DFT results

crystal; space group; theory; result; lab value
Sc4Rh5Zn; P4/mmm; r2SCAN; "mean Bader charge (Sc) 1.57 e; mean Bader charge (Rh) -1.32 e; mean Bader charge (Zn) 0.33 e"; -
AuGeTe2; Pmm2, #25; r2SCAN+rVV10; "reflectance (450 nm) 73 %; reflectance (550 nm) 74 %; reflectance (633 nm) 74 %; reflectance (650 nm) 73 %"; -
Ba2LaMoO6; P21/c; r2SCAN+U; "other spins edge below the valence band top 1.69 eV; other spins edge above the conduction band bottom 0.48 eV"; -
Mg2BiN; R-3m, #166; HSE06; computed band gap with spin-orbit coupling 0.00 eV; -
La2Rh5SnB2; P4/mbm, #127; r2SCAN; resistivity times mean free path along worst axis 34.9 ×10⁻¹⁶ Ω m²; -
Ba3SrPd; Pmn21, #31; r2SCAN+rVV10; volume 51 Å³ per atom; -
Ca2NiPt3Sb4; P-4m2, #115; r2SCAN; "wavelength (dip in reflectance) 510 nm; reflectance (dip in reflectance) 37 %"; -
Mn2Ta2O7; C2/m, #12; r2SCAN+U; "electrons per atom (filled shells, Mn 3d) 5.1; band centre from the valence band top (filled shells, Mn 3d) -2.17 eV; electrons per atom (filled shells, Ta 5d) 2.4; band centre from the valence band top (filled shells, Ta 5d) -4.73 eV; electrons per atom (filled shells, O 2p) 5.0; band centre from the valence band top (filled shells, O 2p) -3.60 eV"; -
K5TaO4Cl2; Amm2, #38; r2SCAN; "hole mass (along c) 1.9 m_e; hole mass (along a) 12 m_e"; -
Ba(SeH)I; C2/m, #12; r2SCAN+rVV10; "energy above hull 48 meV/atom; cohesive energy 3.54 eV/atom; density 4.13 g/cm³; formation energy with spin-orbit coupling -1.358 eV/atom"; -
Ba3PoSe2; P-3m1, #164; HSE06; "computed least direct gap 2.47 eV; computed band gap with spin-orbit coupling 1.41 eV; computed least direct gap with spin-orbit coupling 2.03 eV"; -
AgBiO3; Cmmm; r2SCAN; volume 15 Å³ per atom; AgBiO3 (R-3): volume = 14.81 Å³/atom (diffraction)
V3MoRu2; P4/mmm, #123; r2SCAN; "colour CIELAB (L*) 82; colour CIELAB (a*) 0.00; colour CIELAB (b*) -1; colour CIELAB (C*) 1"; -
BaPtSnSi2; I4mm; r2SCAN; "unscreened plasma energy of free electrons 4.78 eV; least unscreened plasma energy over polarisations 3.71 eV; lowest plasmon 13.07 eV; sunlight absorbed by an opaque piece 44 %; daylight through a 10 nm film 26 %; width of hyperbolic range 0.00 eV"; -
CuHfSn2S5; Cmc21, #36; r2SCAN; energy of formation -0.8 eV per atom; -
Ag3Au3In2; Pmmm; r2SCAN; "colour CIELAB (L*) 91; colour CIELAB (a*) 0.00; colour CIELAB (b*) 5; colour CIELAB (C*) 5"; -